When GdRuSi2 (space group P21/m) is calculated with r2SCAN, the largest local moment is 7.08 μB, the magnetization is 0.00 T, the magnitude of the spin polarization at the Fermi level is 0.0 % and the lowest energy among non-FM spin configurations, referenced to FM is -4 meV per magnetic atom.
We ran r2SCAN on Co4Ge3La2Sb (space group Amm2) and found that its largest local moment is 1.05 μB, its magnetization is 0.25 T, its magnitude of the spin polarization at the Fermi level is 16 % and its lowest energy among non-FM spin configurations, referenced to FM is 4.6 meV per magnetic atom.
We ran r2SCAN on FeO2H (space group Pnnm) and found that its largest local moment is 3.85 μB, its magnetization is 0.00 T and its lowest energy among non-FM spin configurations, referenced to FM is -256 meV per magnetic atom. As measured, FeO2H (Pnma) has an ordered moment of 4.45 μB (for Fe, at 15 K, by neutron diffraction, on a powder). As measured, FeO2H (goethite, Pnma) has a saturation magnetisation of 0.0025 T (weak parasitic ferromagnetism, approximate).
When K2CoIO6 (space group I4/mmm) is calculated with r2SCAN+rVV10, the largest local moment is 2.76 μB, the magnetization is 0.00 T and the lowest energy among non-FM spin configurations, referenced to FM is -73 meV per magnetic atom.
We ran r2SCAN+rVV10 on Co2CsO6Pb (space group P312) and found that its largest local moment is 0.85 μB and its magnetization is 0.00 T.
When CuF4K (space group C2/c) is calculated with r2SCAN+rVV10, the largest local moment is 1.13 μB, the magnetization is 0.00 T and the lowest energy among non-FM spin configurations, referenced to FM is -174 meV per magnetic atom.
We ran r2SCAN+U on CoNa3O4 (space group Pmn21) and found that its largest local moment is 2.41 μB, its magnetization is 0.40 T and its lowest energy among non-FM spin configurations, referenced to FM is 2 meV per magnetic atom.
We ran PBE+U on LiMgMn2O4 (space group C2/c) and found that its largest local moment is 4.20 μB, its magnetization is 0.00 T and its lowest energy among non-FM spin configurations, referenced to FM is -35 meV per magnetic atom.
When AuCr2Pt (space group I4/mmm) is calculated with PBE, the largest local moment is 3.00 μB, the magnetization is 0.00 T, the magnitude of the spin polarization at the Fermi level is 0.0 % and the lowest energy among non-FM spin configurations, referenced to FM is -479 meV per magnetic atom.
When EuGdN2 (space group P4/mmm) is calculated with r2SCAN, the largest local moment is 6.93 μB, the magnetization is 2.42 T, the magnitude of the spin polarization at the Fermi level is 100 % and the lowest energy among non-FM spin configurations, referenced to FM is 16 meV per magnetic atom.
We ran r2SCAN on CuSiTi (space group P-62m) and found that its largest local moment is 0.60 μB, its magnetization is 0.00 T, its magnitude of the spin polarization at the Fermi level is 0.0 % and its lowest energy among non-FM spin configurations, referenced to FM is -33 meV per magnetic atom.
When CoNiSe2 (space group P-4m2) is calculated with r2SCAN, the largest local moment is 1.95 μB, the magnetization is 0.00 T, the magnitude of the spin polarization at the Fermi level is 0.0 % and the lowest energy among non-FM spin configurations, referenced to FM is -59 meV per magnetic atom.